First-principles data

tetragonal BaF2SSr [I4mm]
functional: r2SCAN+U ΔSCF, scaled to measurement
estimated position of the lowest-energy 4f–5d absorption of trivalent cerium: 3.07 eV

La12Sc8Al11BO48 [I-4]
functional: r2SCAN+U ΔSCF, scaled to measurement
estimated position of the lowest-energy 4f–5d absorption of trivalent cerium: 2.19 eV

tetragonal Ac2GdI2KO4 [P4/mmm]
functional: PBEsol ΔSCF, scaled to measurement
estimated position of the lowest-energy 4f–5d absorption of trivalent cerium: 2.59 eV

Li2Sr3Al2ON4 [P21/c]
functional: r2SCAN+U ΔSCF, scaled to measurement
estimated position of the lowest-energy 4f–5d absorption of trivalent cerium: 2.07 eV

rhombohedral GdKO2 [R-3m]
functional: r2SCAN+U ΔSCF, scaled to measurement
estimated position of the lowest-energy 4f–5d absorption of trivalent cerium: 2.36 eV

tetragonal BaO5SiSr2 [I4/mcm]
functional: r2SCAN+U ΔSCF, scaled to measurement
estimated position of the lowest-energy 4f–5d absorption of trivalent cerium: 2.86 eV

triclinic Al17Gd8Lu4N3O45Si3 [P1]
functional: r2SCAN+U ΔSCF, scaled to measurement
estimated position of the lowest-energy 4f–5d absorption of trivalent cerium: 2.06 eV

tetragonal Al2Hf2O12SiSr3 [I41/acd], site: Sr2
functional: PBEsol ΔSCF, scaled to measurement
estimated position of the lowest-energy 4f–5d absorption of trivalent cerium: 2.85 eV

monoclinic Al3Ca2GaO8 [Pm]
functional: r2SCAN+U ΔSCF, scaled to measurement
estimated position of the lowest-energy 4f–5d absorption of trivalent cerium: 3.22 eV

Ba2SrH4Cl2 [I4/mmm]
functional: PBEsol ΔSCF, scaled to measurement
estimated position of the lowest-energy 4f–5d absorption of trivalent cerium: 2.16 eV

rhombohedral C3LaLuN6 [R3c]
functional: r2SCAN+U ΔSCF, scaled to measurement
estimated position of the lowest-energy 4f–5d absorption of trivalent cerium: 3.32 eV

SrY3Si8CN13 [P3]
functional: r2SCAN+U ΔSCF, scaled to measurement
estimated position of the lowest-energy 4f–5d absorption of trivalent cerium: 2.27 eV

CsGdI4 [Pbcm]
functional: PBEsol ΔSCF, scaled to measurement
estimated position of the lowest-energy 4f–5d absorption of trivalent cerium: 3.27 eV

monoclinic CaLa5N21OSi12 [Cm]
functional: r2SCAN+U ΔSCF, scaled to measurement
estimated position of the lowest-energy 4f–5d absorption of trivalent cerium: 2.77 eV

trigonal BaCaO4Si [P3]
functional: r2SCAN+U ΔSCF, scaled to measurement
remark: in a strongly distorted host
estimated position of the lowest-energy 4f–5d absorption of trivalent cerium: 3.27 eV

tetragonal Al5GdLu2O12 [I-42d]
functional: PBEsol ΔSCF, scaled to measurement
estimated position of the lowest-energy 4f–5d absorption of trivalent cerium: 2.76 eV